{"formula": "trigonal cesium antimony bromide", "case": "Sn substitutional on Sb (Sn_Sb), 1-in-4 replacement", "xc": "SevenNet-l3i5 (machine-learned potential)", "substitution energy [eV]": -0.15}
{"formula": "δ-tungsten mononitride", "sg": "P-6m2", "xc": "WC", "calculated band-gap energy [eV]": 0.00}
{"formula": "Fe6SSe5", "sg": "Pm", "xc": "rev-vdW-DF2", "DOS within ~0.4 eV of EF [states/eV per atom]": 0.758}
{"formula": "AuKS (100) surface", "sg": "Cmcm", "case": "d_slab = 15.7 Å", "xc": "r2SCAN", "ionisation energy [eV]": 4.49}
{"formula": "O5TaV", "sg": "P2/m", "xc": "PET-OMat-S (machine-learned potential)", "volume [Å3/atom]": 13.3, "expt.": "O5TaV (Pnma): volume = 16.19 Å³/atom (diffraction)"}
{"formula": "zinc-blende ZnS", "sg": "F-43m", "xc": "Stillinger-Weber (force field)", "Voigt–Reuss–Hill shear modulus [GPa]": 21.85, "isotropic Young's modulus in the Voigt–Reuss–Hill (VRH) scheme [GPa]": 60.01, "second-order elastic constant C11 [GPa]": 104.6, "second-order elastic constant C12 [GPa]": 66.21, "second-order elastic constant C44 [GPa]": 23.82, "isotropic Poisson ratio (VRH)": 0.373, "expt.": "shear modulus = 31.5 GPa (sphalerite, 298 K), Young's modulus = 74 GPa (polycrystal, standard CVD), C11 = 104.6 GPa (zincblende, 300 K), C12 = 66.6 GPa (zincblende), C44 = 44.83 GPa (cubic, single crystal, 300 K, ultrasonic), Poisson's ratio = 0.31 (sphalerite)"}
{"formula": "fluorite-type strontium chloride (111) surface", "case": "d_slab = 16.0 Å", "xc": "HSE06@PBE", "electron affinity χ [eV]": 1.61}
{"formula": "ordered Ge0.625Si0.375", "sg": "Cm", "case": "neutral Ge vacancy (V_Ge) (site 1 of 5), Si-rich environment, 32 atoms per supercell", "xc": "PBEsol", "remark": "doubtful", "defect formation energy [eV]": 2.53}